HSE06 predicts that ε-NbN in P63/mmc (at 6 GPa) has a density of electronic states g(E) within roughly 0.2 eV on either side of the Fermi level of 0.384 states/eV per atom.

PBEsol predicts that Li8AuCu in I41/a has an average volume per atom of 15.8 Å3/atom.

r2SCAN predicts that PdVSi in Pnma has a density of electronic states g(E) within roughly 0.4 eV on either side of the Fermi level of 0.581 states/eV per atom, a spin polarization near the Fermi level of 31.47 % and a largest atomic spin magnetic moment of 1.098 Bohr magnetons.

rMS-RPBEl gives InCsSe in P4/nmm a formation energy from the elements of -0.55 eV/atom.

SCAN+rVV10 predicts that NiPt2Mn3Fe2 in Pmm2 has a calculated band-gap energy of 0.00 eV.

LAK gives CaIrO3-type magnesium metagermanate (-0.5% biaxial strain in the (001) plane) an electron band mass of 0.31 m₀.

r²SCAN+rVV10 predicts that GeH3BCl5PSi in P21/m (at 1 GPa) has an average volume per atom of 21.3 Å3/atom.

RS-DDH predicts that C6H6BFO2 in P21/c (+2% biaxial strain in the (010) plane) has a calculated band-gap energy of 6.62 eV.

rVV10 predicts that C6H8B2O4 in P-1 (+2.4% biaxial strain in the (010) plane) has an average volume per atom of 9.0 Å3/atom. Experimentally, unstrained C6H8B2O4 (P-1) has a volume of 9.30 Å³/atom (293 K, diffraction).

MACE-MPA-0 (machine-learned potential) predicts that Mg5Eu in F-43m has a Debye temperature derived from elastic moduli of 241.0 K.

PBEsol gives Cu6InSn in P-6m2 (on the lattice of Ag6InSn) a density of electronic states g(E) within roughly 0.2 eV on either side of the Fermi level of 0.368 states/eV per atom.

PBEsol gives PInO3 in Pnma a vt (polycrystal) of 3.133 km s⁻¹ and a Debye temperature derived from elastic moduli of 453.5 K.

MS2 predicts that strontium pyroniobate (Sr2Nb2O7) in C2/m (remark: doubtful) has an electron band mass of 2.20 m₀.

PET-OMAD-S (machine-learned potential) predicts that NiAs-type SnIr has a formation energy from the elements of -0.22 eV/atom.

PBEsol predicts that In2PdPt3 in P4/mmm has a density of electronic states g(E) within roughly 0.2 eV on either side of the Fermi level of 0.536 states/eV per atom.

PET-OMat-S (machine-learned potential) gives CrZnO2 in Cmmm (remark: doubtful: it relaxed to a cell whose proportions differ from the given one's by over 8%) a Debye temperature derived from elastic moduli of 476.8 K.

RPA@r²SCAN predicts that BAl3N3Sb in P3m1 has a formation energy from the elements of -0.72 eV/atom.

HSE06 predicts that Ni5Ti in Cmmm has a density of electronic states g(E) within roughly 0.2 eV on either side of the Fermi level of 0.456 states/eV per atom, a Voigt–Reuss–Hill shear modulus of 90.20 GPa, a Young's modulus (Voigt–Reuss–Hill average) of 236.5 GPa, a Poisson's ratio (Voigt–Reuss–Hill average) of 0.311, a longitudinal sound speed in the polycrystalline material of 6.206 km s⁻¹ and a vt (polycrystal) of 3.249 km s⁻¹.

rev-vdW-DF2 predicts that Pb5Se6 in R-3m has a formation energy from the elements of -0.43 eV/atom.

r2SCAN gives Ba3Sb2Si2 in Immm a density of electronic states g(E) within roughly 0.2 eV on either side of the Fermi level of 0.536 states/eV per atom.

WC predicts that Cu7Nb in Fm-3m has a net spin moment of 0.15 μB/atom.

PBEsol predicts that indium(III) nitride (InN) in P42/mnm (-1.5% biaxial strain in the (001) plane, other dimensions held) has a strain energy per atom of 6.671 meV atom⁻¹ and an average in-plane stress (σxx + σyy)/2 (tensile > 0) of -4.068 GPa.

HSE06+D3 gives GaHgCl4 in P-1 (at 4 GPa) a calculated band-gap energy of 3.82 eV.

PBEsol+D3 gives Mg4S2I3Br in Cm (on the lattice of Mg4Se2I3Br) a directional harmonic mean hole mass ⟨1/mh*⟩⁻¹ of 0.557 m₀.

PBEsol gives In6P3AsSb2 in P3m1 (+2% uniaxial strain along [0001]) an average volume per atom of 29.1 Å3/atom.

BLYP predicts that calcium titanate-type magnesium aluminum oxide (+2.4% biaxial strain in the (001) plane) has a calculated direct gap Eg,dir of 5.164 eV.

r2SCAN gives PdNb2Se4 in C2/m an average volume per atom of 20.1 Å3/atom.

PBEsol predicts that lanthanum disilicide (LaSi2) in I41/amd (on the lattice of CmSi2) (remark: without LO-TO splitting) has an ω_max(Γ) of 485 cm-1.

PBEsol gives Mn2UGe2 in I4/mmm a calculated band-gap energy of 0.00 eV. When it is measured, the band gap is 0 eV (a metal, no gap).

LDA predicts that YO2 in C2/m (remark: doubtful: it includes the strain energy of another functional's geometry) has a formation energy from the elements of -3.37 eV/atom.

rev-vdW-DF2 predicts that ZnBr2 in P-3m1 has a Voigt–Reuss–Hill shear modulus of 11.18 GPa, a Young's modulus (Voigt–Reuss–Hill average) of 28.98 GPa, an elastic constant C11 of 63.77 GPa, an elastic constant C12 of 27.49 GPa and an elastic constant C13 of 8.55 GPa.

r2SCAN predicts that TaLa3Se7 in Cmcm has a density of 6.301 g/cm³, a mean nearest-neighbour (NN) spacing of 2.727 Å, a unit-cell parameter a of 14.10 Å, a b lattice parameter of 8.975 Å, a lattice constant c of 9.584 Å and an avg. 1NN shell distance (Se site) of 2.794 Å.